First-principles data

Within r²SCAN, MgCN2 (R-3m) (-3% uniaxial strain parallel to [0001]) is found to have an electron effective mass of 0.97 m₀.

Ti2Rh2In (P4/mbm) (in the Ti2Co2In lattice) was studied in TASK, where its electronic DOS in a window of about ±0.2 eV centered on the Fermi energy equals 0.565 states/eV per atom.

Within optB88-vdW, GeIn2Te4 (R-3m) (in the GeBi2Te4 lattice) is found to have an electronic DOS in a window of about ±0.2 eV centered on the Fermi energy of 0.235 states/eV per atom.

HgN3 (P21/c) (pressure: 1.5 GPa) was studied in HSE06+D3, where its computed minimum vertical band gap equals 3.354 eV.

Hg7Se5Te2 (R3m) (-1.5% (0001) biaxial strain) was studied in r²SCAN, where its strain energy per atom equals 3.558 meV per atom and its average of the two in-plane principal stresses (tension taken as positive) equals -1.182 GPa.

Within r2SCAN+D3(BJ), Ge3SSe5 (P31m) is found to have a computed minimum vertical band gap of 0.658 eV.

Within PET-OMAD-S (machine-learned potential), TaNbAs2 (Cm) is found to have a bulk modulus of 156 GPa.

Within GGA-PBEsol, ordered Mg0.25Cd0.75S (I-42m) is found to have a mean atomic volume of 24.1 Å³/atom.

chalcopyrite AgAlSe2 (uniaxial [001] strain of +1%, laterally clamped) was studied in HSE, where its computed minimum vertical band gap equals 2.296 eV, its median optical transition energy equals 6.569 eV, its strain energy per atom equals 0.471 meV per atom and its uniaxial normal stress (compression negative) equals 0.677 GPa. Measurements on unstrained AgAlSe2 (I-42d) find a band gap of 2.55 eV.

Within HSE, W5Al (C2/m) is found to have a ΔHf of 0.04 eV/atom.

Within BEEF-vdW, CrNi2Al3 (P4/mmm) (-2% biaxial strain in the (001) plane) (remark: not the ground state) is found to have an electronic DOS in a window of about ±0.4 eV centered on the Fermi energy of 0.652 states/eV per atom and a maximum local spin moment of 1.934 Bohr magnetons.

LaFeSnN (P4/nmm) (collinear AFM, moments changing sign from one (001) plane to the next) was studied in r²SCAN, where its lattice parameter along the a axis equals 3.867 angstrom, its lattice constant c equals 9.948 angstrom, its crystal density equals 7.310 g/cm^3 and its mean distance to the closest neighbouring atom equals 2.324 angstrom.